Computed values

AM05 predicts that D024 Pd₃Hf has a formation energy of -0.9 eV per atom. Experiment gives it a formation enthalpy of -354 kJ/mol.
GGA-PBE gives ZnAs2 [P21/c] a formation energy of -0.2 eV per atom. Measurements on it find a formation enthalpy of -73.61 kJ/mol (emf of a molten-salt cell).
revTPSS predicts that H-phase Ti₂CS has a formation energy of -1.4 eV per atom.
GGA-PBEsol predicts that CsCl-type PdLu has a formation energy of -0.9 eV per atom.
RPA predicts that B11 ZrAg [P4/nmm] (on the r2SCAN structure) (remark: from hcp Zr) has a formation energy of -0.1 eV per atom.
r2SCAN0 predicts that Ir₂La [Fd3̄m] has a formation energy of -0.9 eV per atom.
BLYP gives HoNiSb [F-43m] a formation energy of -0.9 eV per atom.
GGA-PBE predicts that NaCl-type NdN has a formation energy of -1.3 eV per atom. In experiments on it, the formation enthalpy is -327 kJ/mol (rock salt).
rev-vdW-DF2 gives L12 Pt₃Cr [Pm3̄m] a formation energy of -0.2 eV per atom.
PBE+D3 predicts that olivine-type Cd2GeO4 [Pnma] has a formation energy of -1.4 eV per atom.
vdW-DF-cx gives TbInO3 [P63cm] a formation energy of -2.7 eV per atom.
PBE+D3 gives LiH₃Se₂O₆ [Pc] a formation energy of -1.1 eV per atom. Measurements on LiH3Se2O6 (Pc) find a formation enthalpy of -1371.7 kJ/mol (single crystal, 298.15 K, solution calorimetry).
HSEsol gives cattierite (CoS₂) a formation energy of -0.6 eV per atom. Experiment gives it a formation enthalpy of -142 kJ/mol.
GGA-PBEsol predicts that spinel Cr₂HgS₄ has a formation energy of -0.6 eV per atom.
rVV10 predicts that Ru₂USi₂ [I4/mmm] has a formation energy of -0.7 eV per atom.
GGA-PBEsol predicts that AgCd2GaS4 [Pmn21] has a formation energy of -0.6 eV per atom.